Relaxed structures from a DFT study of interstitial Mg in GeTe (R3m)

They can include metastable forms and reference structures, such as a clean host or a free molecule. Learned potentials proposed many of the starting structures, and made any amorphous part.

A periodic cell (Ge25MgTe25), relaxed in r2SCAN+rVV10:
51
Lattice="0 0 -10.8076 10.4285 6.0209 -3.6025 0 -12.0418 -3.6025" pbc="T T T"
Te 8.26 -7.257 -16.281
Ge 6.257 -8.415 -14.536
Ge 8.363 -4.827 -14.53
Ge 10.424 -1.211 -14.453
Ge 8.297 2.2 -14.41
Te 2.102 -6.006 -12.967
Te 4.176 -2.372 -12.966
Te 4.109 -9.656 -12.851
Te 0.002 -9.642 -12.906
Te 6.262 -6.008 -12.93
Te 10.392 -6.025 -12.892
Te 8.374 -2.376 -12.927
Te 6.217 1.206 -12.897
Ge 8.365 -7.198 -11.245
Ge 4.191 -7.198 -10.956
Ge 2.15 -10.788 -10.944
Ge 2.042 -3.575 -10.907
Ge 6.193 -3.603 -10.921
Ge 4.143 0.028 -10.869
Ge 8.315 -0.041 -10.893
Ge 10.417 3.658 -10.928
Te 8.362 -4.651 -9.431
Te 6.263 -1.173 -9.363
Te 6.121 -8.493 -9.332
Te 2.11 -8.403 -9.342
Te 0.024 -4.794 -9.335
Te 4.2 -4.804 -9.331
Te 2.069 -1.178 -9.305
Te 8.342 2.429 -9.329
Mg 8.379 -7.192 -8.276
Ge 0.099 -9.614 -7.363
Ge 4.185 -9.609 -7.405
Ge 6.282 1.229 -7.353
Ge 8.34 -2.447 -7.302
Ge 10.395 1.164 -7.32
Ge 2.07 -6.025 -7.245
Ge 6.041 -5.937 -7.205
Ge 4.153 -2.388 -7.249
Te 0.022 -7.216 -5.759
Te 2.088 -10.82 -5.682
Te 4.139 -7.234 -5.689
Te 2.118 -3.579 -5.725
Te 6.274 -3.583 -5.729
Te 4.198 0.032 -5.739
Te 8.356 0.044 -5.73
Ge 0.253 -11.883 -3.751
Ge 2.138 -1.103 -3.764
Ge 2.084 -8.448 -3.662
Ge 4.109 -4.8 -3.688
Ge 6.232 -1.196 -3.64
Te 0.14 -2.453 -2.232
